{"compound": "Ga₂Ti₅ZrN₂", "space_group": "Amm2", "method": "PBEsol+DMFT", "calculated energy gap [eV]": 0.00}
{"compound": "AuAgBaSiSe₄", "space_group": "C2", "method": "DD-r2SCANH", "calculated energy gap [eV]": 1.79}
{"compound": "ordered TaGe₀.₇₅Sn₀.₂₅", "space_group": "R3m", "method": "HSE06", "calculated energy gap [eV]": 0.00}
{"compound": "LuCsS₂", "space_group": "P6₃/mmc", "method": "WC", "calculated energy gap [eV]": 1.89}
{"compound": "AlGa₂InSb₄", "space_group": "I4̄", "method": "r2SCAN", "calculated energy gap [eV]": 0.68}
{"compound": "Ga₃Ca₂", "space_group": "Immm", "system": "in the unit cell of Ca₂Al₃", "method": "HSE06", "calculated energy gap [eV]": 0.00}
{"compound": "ScFe₂CrN", "space_group": "P4/mmm", "method": "optB88-vdW", "calculated energy gap [eV]": 0.00}
{"compound": "Sc2InN3", "space_group": "Cmcm", "method": "mTASK", "calculated energy gap [eV]": 1.64}
{"compound": "RhRuBa₂Ge₂", "space_group": "P4̄m2", "system": "uniaxial strain ε = -1% along [100]", "method": "HSE06", "calculated energy gap [eV]": 0.00}
{"compound": "Ti₂Hf₂SSe₇", "space_group": "P3m1", "system": "(0001) biaxial strain, ε∥ = +2%, ε⊥ = 0", "method": "HSE06+D3(BJ)", "calculated energy gap [eV]": 0.36}
{"compound": "ordered Sn₂.₅Si₀.₅C", "space_group": "R3m", "method": "HSE06", "calculated energy gap [eV]": 0.00}
{"compound": "ScVO4", "space_group": "P2/c", "system": "at 12 GPa", "method": "HSE06", "calculated energy gap [eV]": 3.36, "experimental value": "ScVO4 (I41/amd) at ambient pressure: optical gap 3.49 eV (77 K, lowest band of the luminescence excitation spectrum)"}
{"compound": "Cr₄La₄SeS", "space_group": "C2/m", "method": "r2SCAN", "remark": "not the ground state; doubtful", "calculated energy gap [eV]": 0.00}
{"compound": "Bi₂O₂S", "space_group": "Pnnm", "system": "8 GPa", "method": "HSE06", "calculated energy gap [eV]": 1.50}
{"compound": "Ga₂Ag₂S₃Te", "space_group": "P3m1", "system": "in the unit cell of In₂Ga₂S₃Te", "method": "LAK", "calculated energy gap [eV]": 0.00}
{"compound": "zinc-blende GaN", "space_group": "F-43m", "method": "DD-r2SCANH+SOC", "calculated energy gap [eV]": 3.47, "experimental value": "band gap 3.28 eV (zincblende, 0 K)"}
{"compound": "moganite (SiO₂)", "system": "under biaxial strain of +3% in the (100) plane", "method": "HSE12s", "remark": "doubtful", "calculated energy gap [eV]": 7.85, "experimental value": "unstrained SiO2 (α-quartz, P3121): band gap 8.9 eV"}
{"compound": "Ga₂Ca₅BaO₂", "space_group": "I4/mmm", "method": "HSE06", "calculated energy gap [eV]": 0.00}
{"compound": "Al₂In₃As₄Sb", "space_group": "R3m", "system": "in the unit cell of Ga₃Al₂As₄Sb", "method": "PBEsol", "calculated energy gap [eV]": 0.00}
{"compound": "IrZrLiSi", "space_group": "F4̄3m", "method": "vdW-DF-C09", "calculated energy gap [eV]": 1.40}
{"compound": "RhNaK₂H₆", "space_group": "P3̄m1", "method": "MS1", "calculated energy gap [eV]": 3.52}
{"compound": "TaVO5", "space_group": "P-1", "method": "HSE06", "calculated energy gap [eV]": 3.09}
{"compound": "Pb₃Mg₂S₃Se₂", "space_group": "R3̄m", "system": "under biaxial strain of -1% in the (101̄0) plane", "method": "LDA", "calculated energy gap [eV]": 0.42}
{"compound": "PbCsBr₃", "space_group": "R3̄c", "method": "PBEsol", "calculated energy gap [eV]": 1.75}